Task: estimate the PBE result for ordered Mg0.25Zn0.75O [I-42m, No. 121].
Answer: unit-cell edge length a 4.621 angstrom and c-axis length 9.237 angstrom

Q: What does PBE+D3(BJ) give for Bi at the Se position in β-GaSe (6.25% Bi)?
A: The unit-cell edge length a is 3.789 angstrom, the c-axis length is 16.04 angstrom, the mean distance between the dopant and its 3 nearest neighbours is 2.716 angstrom and the ΔV_atom/V_atom is 1.525 %.

Task: estimate the PBEsol result for Heusler FeCo2In [Fm-3m, No. 225].
Answer: unit-cell edge length a 5.884 angstrom
In the lab, FeCo2In (Fm-3m) shows a = 5.716 Å (diffraction).

Q: What does r²SCAN give for zircon-type YAsO4 [I41/amd]?
A: The unit-cell edge length a is 7.071 angstrom, the c-axis length is 6.316 angstrom, the density is 4.792 g/cm³, the avg. NN distance rNN is 1.796 angstrom and the smallest interatomic separation is 1.695 angstrom.
In the lab, it shows a = 7.039, c = 6.272 Å (chernovite, single crystal) and a density of 4.87 g/cm³ (chernovite).

Q: What does r²SCAN+D3(BJ) give for Nb substituting for Hf in HfZrS3Te [P3m1] (1 in 4)?
A: The unit-cell edge length a is 3.681 angstrom, the c-axis length is 12.26 angstrom, the mean distance between the dopant and its 6 nearest neighbours is 2.521 angstrom and the ΔV_atom/V_atom is -1.842 %.

Q: What does r²SCAN give for Ni2TlS2 [I4/mmm, No. 139]?
A: The unit-cell edge length a is 3.772 angstrom, the c-axis length is 12.82 angstrom, the density is 7.029 g/cm³, the avg. NN distance rNN is 2.452 angstrom and the smallest interatomic separation is 2.229 angstrom.
When Ni2TlS2 (I4/mmm) is measured, a = 3.79, c = 12.77 Å (ThCr2Si2-type tetragonal, 300 K, powder XRD).

Q: What does PBE give for Mn2Co3Ni3 [P-4m2, No. 115]?
A: The unit-cell edge length a is 3.567 angstrom and the c-axis length is 7.031 angstrom.

Task: estimate the r²SCAN result for Ti3C2Si [P6_3/mmc, No. 194].
Answer: unit-cell edge length a 3.071 angstrom and c-axis length 17.69 angstrom
In the lab, Ti3C2Si (P63/mmc) shows a = 3.068, c = 17.67 Å (Ti3SiC2 type).

Q: What does r²SCAN+D3(BJ) give for Bi substituting for Se (next to 3 Mo) in NbMoSe4 [P-6m2] (6.25% Bi)?
A: The unit-cell edge length a is 3.398 angstrom, the c-axis length is 12.88 angstrom, the mean distance between the dopant and its 3 nearest neighbours is 2.872 angstrom and the ΔV_atom/V_atom is 1.109 %.

Q: What does PBE+D3(BJ) give for PtPdS4 [P2/m]?
A: The unit-cell edge length a is 4.541 angstrom, the unit-cell parameter b is 3.579 angstrom, the c-axis length is 6.212 angstrom, the density is 7.067 g/cm³, the avg. NN distance rNN is 2.391 angstrom and the angle β between the conventional lattice vectors a and c is 90.14 deg.

Task: estimate the PBE result for ordered Ga0.8Al0.2P [Imm2, No. 44].
Answer: unit-cell edge length a 3.893 angstrom, unit-cell parameter b 19.46 angstrom, c-axis length 5.502 angstrom, density 3.671 g/cm³, avg. NN distance rNN 2.381 angstrom and smallest interatomic separation 2.378 angstrom

Q: What does PBE give for Sn at the Al position (site 2 of 2) in Ga2AlN3 [P3m1, No. 156] (25% Sn)?
A: The unit-cell edge length a is 3.213 angstrom, the c-axis length is 15.93 angstrom, the mean distance between the dopant and its 4 nearest neighbours is 2.205 angstrom and the ΔV_atom/V_atom is 4.231 %.

Q: What does PBE give for Ti6CN5 [P2/m]?
A: The unit-cell edge length a is 4.259 angstrom, the unit-cell parameter b is 4.259 angstrom and the c-axis length is 6.737 angstrom.

Task: estimate the PBEsol result for Li at the Zn position in a sheet of ZnIn2S4 (1 in 4).
Answer: unit-cell edge length a 3.842 angstrom, vertical height h between the lowest and highest atoms 10.11 angstrom, mean distance between the dopant and its 3 nearest neighbours 2.360 angstrom and change in the in-plane area per atom -0.840 %

Task: estimate the PBEsol result for Sn at the Ga position (site 1 of 2) in InGa2Al3As6 [P1, No. 1] (1 in 4).
Answer: unit-cell edge length a 4.112 angstrom, unit-cell parameter b 7.083 angstrom, c-axis length 10.80 angstrom, mean distance between the dopant and its 4 nearest neighbours 2.649 angstrom and ΔV_atom/V_atom 2.627 %

Q: What does PBE give for Au at the Pt position (site 3 of 3) in Ru5Pt3 [Pmm2, No. 25] (16.7% Au)?
A: The unit-cell edge length a is 2.761 angstrom, the unit-cell parameter b is 4.395 angstrom, the c-axis length is 9.631 angstrom, the mean distance between the dopant and its 12 nearest neighbours is 2.788 angstrom and the ΔV_atom/V_atom is 0.922 %.

Task: estimate the PBEsol result for GeSi5 [Imm2, No. 44].
Answer: unit-cell edge length a 3.870 angstrom, unit-cell parameter b 11.60 angstrom, c-axis length 5.466 angstrom, density 2.883 g/cm³, avg. NN distance rNN 2.358 angstrom and smallest separation between two non-hydrogen atoms 2.351 angstrom

Q: What does PBE give for Si at the Ge position (site 1 of 3) in TiFe6Ge6 [P6/mmm, No. 191] (5.56% Si)?
A: The unit-cell edge length a is 4.994 angstrom, the c-axis length is 8.052 angstrom, the mean distance between the dopant and its 8 nearest neighbours is 2.576 angstrom and the ΔV_atom/V_atom is -1.357 %.

Q: What does PBEsol give for MgInAlO4 [Imma, No. 74]?
A: The unit-cell edge length a is 5.926 angstrom, the unit-cell parameter b is 6.129 angstrom and the c-axis length is 8.615 angstrom.

Q: What does PBEsol give for RuCo2NiSi8 [Cm, No. 8]?
A: The unit-cell edge length a is 12.72 angstrom, the unit-cell parameter b is 3.783 angstrom, the c-axis length is 6.650 angstrom, the density is 5.285 g/cm³, the avg. NN distance rNN is 2.308 angstrom and the angle β between the conventional lattice vectors a and c is 99.48 deg.

Q: What does PBE give for niccolite (NiAs)?
A: The unit-cell edge length a is 3.656 angstrom, the c-axis length is 5.055 angstrom, the density is 7.586 g/cm³, the avg. NN distance rNN is 2.460 angstrom and the smallest interatomic separation is 2.460 angstrom.
Measurements on NiAs (P63/mmc) find a = 3.618, c = 5.034 Å (niccolite, 298 K, X-ray diffraction) and a density of 7.77 g/cm³ (niccolite, hexagonal).

Task: estimate the PBEsol result for Al at the Ga position (site 3 of 3) in Sc2InGa3N6 [Pm, No. 6] (1 in 6).
Answer: unit-cell edge length a 5.353 angstrom, unit-cell parameter b 3.103 angstrom, c-axis length 7.562 angstrom, mean distance between the dopant and its 6 nearest neighbours 2.105 angstrom and ΔV_atom/V_atom -0.906 %

Q: What does PBE give for Sn substituting for N in zinc-blende GaN [F-43m] (1 in 27)?
A: The unit-cell edge length a is 4.617 angstrom, the mean distance between the dopant and its 4 nearest neighbours is 2.374 angstrom and the ΔV_atom/V_atom is 4.511 %.

Task: estimate the r²SCAN result for Si at the Ga position (site 1 of 2) in ordered Ga0.4Al0.6As [Cm, No. 8] (1 in 6).
Answer: unit-cell edge length a 7.006 angstrom, unit-cell parameter b 4.017 angstrom, c-axis length 16.43 angstrom, mean distance between the dopant and its 4 nearest neighbours 2.411 angstrom and ΔV_atom/V_atom 0.226 %

Task: estimate the r²SCAN result for Sc3BSn [R-3m].
Answer: unit-cell edge length a 6.580 angstrom, c-axis length 8.062 angstrom, density 4.357 g/cm³, avg. NN distance rNN 2.519 angstrom and mean Sn–neighbor distance (12 nearest neighbors) 3.290 angstrom

Task: estimate the PBEsol result for F at the O position in HfTiNO [R3m, No. 160] (14.3% F).
Answer: unit-cell edge length a 3.111 angstrom, c-axis length 15.26 angstrom, mean distance between the dopant and its 6 nearest neighbours 2.389 angstrom and ΔV_atom/V_atom 1.061 %

Task: estimate the PBE+D3(BJ) result for ordered W0.5Mo0.5Se2 [C2/m, No. 12].
Answer: unit-cell edge length a 26.13 angstrom, unit-cell parameter b 3.280 angstrom, c-axis length 5.682 angstrom, density 8.323 g/cm³, avg. NN distance rNN 2.531 angstrom and angle β between the conventional lattice vectors a and c 102.6 deg

Task: estimate the PBEsol result for TiNb2Al9 [C2/m, No. 12].
Answer: unit-cell edge length a 9.385 angstrom, unit-cell parameter b 3.816 angstrom and c-axis length 11.46 angstrom

Task: estimate the PBE+D3(BJ) result for Ta at the Nb position in NbWS4 [P-6m2, No. 187] (1 in 4).
Answer: unit-cell edge length a 3.225 angstrom, c-axis length 12.00 angstrom, mean distance between the dopant and its 6 nearest neighbours 2.446 angstrom and ΔV_atom/V_atom 0.159 %

Q: What does r²SCAN give for InAl5N6 [Cm]?
A: The unit-cell edge length a is 11.63 angstrom, the unit-cell parameter b is 3.166 angstrom and the c-axis length is 7.533 angstrom.

Q: What does PBEsol give for Sc at the Hf position in HfC [I4/mmm, No. 139] (under +0.5% of biaxial strain in the (001) plane, 25% Sc)?
A: The unit-cell edge length a is 3.272 angstrom, the c-axis length is 4.609 angstrom, the mean distance between the dopant and its 6 nearest neighbours is 2.318 angstrom and the ΔV_atom/V_atom is -0.060 %.

Q: What does PBE give for Ti at the Ta position in Ta2O5 [Cmmm, No. 65] (1 in 8)?
A: The unit-cell edge length a is 3.867 angstrom, the unit-cell parameter b is 13.08 angstrom, the c-axis length is 3.897 angstrom, the mean distance between the dopant and its 6 nearest neighbours is 2.004 angstrom and the ΔV_atom/V_atom is -0.462 %.